First-principles data

crystal	symmetry	system	functional	remark	mean atomic volume [Å3/atom]	measured
trigonal B4P3Sb	P3m1, No. 156	-	PET-OMat-S (machine-learned potential)	-	13.3	-
tetragonal SnAl4Ni	P4/mmm, No. 123	-	LAK	-	18.8	-
orthorhombic TiMgN2	Pmmn, No. 59	-	DFT-r2SCAN	-	12.0	-
tetragonal Al2GaAs3	I-4m2, No. 119	under uniaxial strain of +2% in the [001] direction	DFT-PBEsol	-	23.0	-
tetragonal InCd2NaS4	I-42m, No. 121	-	ωB97X	-	25.9	-
ZrPtNi4	F-43m	at 2.5 GPa	HSE12s	-	12.4	-
trigonal Zr4TiS3Se7	P3m1, No. 156	-	r2SCAN+rVV10	-	24.1	-
Co2ZnSn	Fm-3m	-	DFT-HSE06	doubtful	15.2	-
rhombohedral Nb5Hf2	R-3m, No. 166	-	DFT-HSE06	-	19.1	-
monoclinic In4ScLuS8	C2/m, No. 12	-2% biaxial strain parallel to (010)	DFT-r2SCAN	-	23.5	-
CaRh3Ga2	P6/mmm	-	r2SCAN+SOC	-	17.1	-
hexagonal Al2AgTi	P-6m2, No. 187	-	DFT-r2SCAN	-	16.3	-
tetragonal NbTiGe	I4/mmm, No. 139	-	DFT-PBEsol	-	16.6	-
orthorhombic SnCSi	Imm2, No. 44	-	CHGNet 0.3.0 (machine-learned potential)	-	17.3	-
ZrAl3-type Pd3In	I4/mmm	+2% biaxial strain in the (100) plane	DFT-HSE06	-	16.3	-
orthorhombic Co6TiZr2Ge3	Immm, No. 71	-	DFT-r2SCAN	-	13.3	-
monoclinic Mo2TiCN2	Cm, No. 8	-	TM	-	10.0	-
Sc4S	R-3m	-	HISS	-	22.9	-
tetragonal Ni2ZrSi2	I4/mmm, No. 139	under uniaxial strain of +0.75% in the [001] direction	PET-OMAD-S (machine-learned potential)	-	13.4	unstrained Ni2ZrSi2 (I4/mmm): volume 13.61 Å³/atom (diffraction)
KLiZnTe2	I-4m2	-	SOGGA	-	27.2	-
Ag8CuNi	Cmmm	-	HISS	-	16.4	-
tetragonal ordered Cd0.25Zn0.75S	P-4m2, No. 115	-	DFT-HSE06	-	21.2	-
orthorhombic Zr3MgN	Pmmm, No. 47	-	DFT-HSE06	-	19.0	-
tetragonal NbZrP	I4/mmm, No. 139	-	TM	-	17.0	NbZrP (Pnma): volume 17.08 Å³/atom (diffraction)